Task: estimate the AM05 result for CsLuS2 (P63/mmc).
Answer: calculated minimum direct band gap 2.780 eV

Task: estimate the HSE06 result for Al2AsSb (P3m1) (under biaxial strain of -3.6% in the (10-10) plane, other dimensions fixed).
Answer: calculated minimum direct band gap 0.880 eV

Task: estimate the M11 result for GeSi2 (I-4m2) (under biaxial strain of -3% in the (001) plane, other dimensions fixed).
Answer: calculated minimum direct band gap 5.374 eV

Task: estimate the DD-RSH-CAM result for Mg4Zn4S7Se (P3m1).
Answer: calculated minimum direct band gap 3.922 eV

Task: estimate the r2SCAN result for BaHgS2 (R-3m).
Answer: calculated minimum direct band gap 3.255 eV

Q: What does HSE06 give for AlInSi2O7 (C2)?
A: The calculated minimum direct band gap is 5.496 eV.

Task: estimate the HSE06 result for ScInAl2N4 (C2/m) (-0.8% biaxial strain in the (100) plane).
Answer: calculated minimum direct band gap 3.239 eV

Q: What does HISS give for CdHfN2 (P3m1)?
A: The calculated minimum direct band gap is 2.952 eV, the hole effective mass (harmonic mean over directions) is 0.436 m₀, the G_Hill is 75.39 GPa, the Young's modulus E in the Hill approximation is 200.2 GPa, the elastic stiffness c11 is 356.4 GPa and the elastic stiffness c12 is 123.7 GPa.

Task: estimate the RS-DDH+SOC result for LaBiAl2O6 (Imm2) (+1.5% strain applied along the [100] axis).
Answer: calculated minimum direct band gap 4.961 eV

Task: estimate the PBEsol result for HfSiC2 (P3m1).
Answer: calculated minimum direct band gap 1.339 eV

Q: What does PBEsol+U give for Y2GeMoO8 (I-4)?
A: The calculated minimum direct band gap is 2.648 eV.

Task: estimate the PBE0 result for Ga3AlPAs3 (P3m1) (under biaxial strain of +2% in the (0001) plane, other dimensions fixed).
Answer: calculated minimum direct band gap 2.047 eV

Task: estimate the HSEsol result for B2NP (P-4m2) (+1.2% biaxial strain in the (110) plane).
Answer: calculated minimum direct band gap 2.074 eV

Q: What does PBE0 give for alpha-cristobalite GeO2 (P41212) (+1% biaxial strain in the (110) plane)?
A: The calculated minimum direct band gap is 6.204 eV.
In experiments on unstrained GeO2 (rutile, P42/mnm), the band gap is 4.68 eV (10 K, optical absorption).

Q: What does TASK give for KNaLiP (R3m)?
A: The calculated minimum direct band gap is 1.922 eV.

Task: estimate the evGW0@r2SCAN result for Cd3ZnSe3Te (Pm).
Answer: calculated minimum direct band gap 1.755 eV

Q: What does r2SCAN0 give for K2SnH6 (Fm-3m)?
A: The calculated minimum direct band gap is 3.625 eV.

Q: What does r2SCAN+D3(BJ) give for Te (R-3) (under 1.5 GPa pressure)?
A: The calculated minimum direct band gap is 0.808 eV.
In the lab, Te (P3121) at ambient pressure shows a band gap of 0.32 eV (298 K).

Q: What does GLLB-SC give for Ag2HgGeS4 (I-42m) (-2% equibiaxial strain in (001))?
A: The calculated minimum direct band gap is 1.176 eV.

Task: estimate the GAM result for Li2TlAsBr6 (R-3) (at the lattice parameters of Li2TlSbBr6).
Answer: calculated minimum direct band gap 2.546 eV

Task: estimate the GW (G0W0 from HSE06) result for Na2AgCuTe2 (P-6m2).
Answer: calculated minimum direct band gap 1.448 eV

Q: What does DD-RSH-CAM give for CdBe6S7 (R3m)?
A: The calculated minimum direct band gap is 3.350 eV.

Q: What does HSE06 give for LaNbO4 (Cmc21)?
A: The calculated minimum direct band gap is 4.775 eV.
When LaNbO4 (monoclinic fergusonite, C2/c) is measured, the band gap is 4.35 eV (powder, UV-vis diffuse reflectance).

Task: estimate the HSE06 result for Cd2Zn2S3Se (Amm2).
Answer: calculated minimum direct band gap 2.112 eV and hole effective mass (harmonic mean over directions) 0.390 m₀

Q: What does r2SCAN+D3(BJ)-ATM give for Sr3La2O6 (I4/mmm)?
A: The calculated minimum direct band gap is 2.369 eV.

Q: What does evGW0@r2SCAN give for CaPbSn2Te4 (P2/m)?
A: The calculated minimum direct band gap is 0.783 eV.

Task: estimate the DD-r2SCANH result for K2SrI4 (C2/m).
Answer: calculated minimum direct band gap 6.277 eV

Q: What does B1WC give for Na2H2S (C2/c)?
A: The calculated minimum direct band gap is 4.849 eV.

Q: What does GW (G0W0 from HSE06) give for B5N3PAs (Imm2) (under 8 GPa pressure)?
A: The calculated minimum direct band gap is 1.512 eV.

Task: estimate the vdW-DF3-opt2 result for K2TeS3 (Cc).
Answer: calculated minimum direct band gap 2.356 eV

Task: estimate the evGW0@r2SCAN result for Mg3HgTe4 (Pm).
Answer: calculated minimum direct band gap 2.234 eV

Task: estimate the HSE06 result for BaTe (R3m).
Answer: calculated minimum direct band gap 2.857 eV